{"formula": "MoSe2", "case": "two-dimensional structure, +1% uniaxial strain along a shortest lattice vector", "xc": "SCAN", "valence band maximum below the vacuum level [eV]": 5.57}
{"formula": "Ba3Bi2O9Sr", "sg": "P-3m1", "xc": "r²SCAN", "V/N [Å³ per atom]": 16.7}
{"formula": "Al2BaO6Sn", "sg": "R32", "case": "at 2.5 GPa", "xc": "rigid-ion Morse (force field)", "V/N [Å³ per atom]": 10.9}
{"formula": "BrPTi", "sg": "P3m1", "xc": "MACE-MPA-0+D3(BJ) (machine-learned potential)", "remark": "without LO-TO splitting", "highest phonon wavenumber at q = 0 (without LO–TO splitting) [cm⁻¹]": 294}
{"formula": "CoMgO2", "sg": "R-3m", "case": "at 2 GPa", "xc": "vdW-DF2", "N(E_F) [states/eV per atom]": 0.710, "average Fermi velocity [10⁵ m/s]": 1.218, "spin polarisation near the Fermi level [%]": -100, "largest atomic spin magnetic moment [μB]": 2.566}
{"formula": "GeHfMg2O6", "sg": "R3", "xc": "GGA-PBEsol", "remark": "doubtful", "hole effective mass m_h* harmonically averaged over directions [m₀]": 1.662}
{"formula": "Hf4CoCu", "sg": "C2/m", "case": "+1.5% uniaxial strain along [010]", "xc": "GGA-PBE", "calculated bandgap energy [eV]": 0.00}
{"formula": "CuTiO2", "sg": "R-3m", "case": "+4.5% biaxial strain in the (0001) plane", "xc": "PET-OMat-S (machine-learned potential)", "E(ε) − E(0) [meV per atom]": 21.62, "mean in-plane normal stress in the tension-positive convention [GPa]": 6.210}
{"formula": "Ca2SnO4", "sg": "Pbam", "xc": "GGA-PBE", "V/N [Å³ per atom]": 13.5, "observed": "volume = 13.02 Å³/atom (diffraction)"}
{"formula": "CoFeNiPt", "sg": "Pmmm", "xc": "DFT-LDA", "formation energy per atom [eV/atom]": -0.09}
{"formula": "Al6CoCu", "sg": "P-6m2", "xc": "PET-OMat-S (machine-learned potential)", "softest optical mode frequency at q = 0 (negative if unstable) [cm⁻¹]": -92.24}
{"formula": "MoSe2Te2W", "sg": "P-6m2", "case": "-2.4% biaxial strain in the (0001) plane", "xc": "r2SCAN+rVV10", "hole effective mass m_h* harmonically averaged over directions [m₀]": 0.596}
{"formula": "Ge2PbSi", "sg": "P-4m2", "xc": "GGA-PBEsol", "formation energy per atom [eV/atom]": 0.21}
{"formula": "Ti3ZrNb2N6", "sg": "P3m1", "case": "on the lattice of Hf3ZrNb2N6", "xc": "r2SCAN+rVV10", "average DOS within approximately ±0.4 eV of the Fermi level [states/eV per atom]": 0.455}
{"formula": "Mo2Se8TaW", "sg": "P-6m2", "case": "-1.6% biaxial strain in the (0001) plane", "xc": "PBE+D3(BJ)", "V/N [Å³ per atom]": 19.6}
{"formula": "1T-Te2Ti", "case": "-0.8% biaxial strain in the (0001) plane", "xc": "r2SCAN+D3(BJ)", "a-axis length [Å]": 3.749, "c [Å]": 6.588, "ρ [g/cm3]": 6.277, "average nearest-neighbour interatomic distance [Å]": 2.757, "shortest Ti–neighbor distance in the first coordination shell [Å]": 2.757, "maximum distance from Ti to its first-shell neighbors [Å]": 2.757, "observed": "unstrained Te2Ti (P-3m1): density = 6.28 g/cm³; unstrained Te2Ti (hexagonal, P-3m1): a = 3.782, c = 6.552 Å"}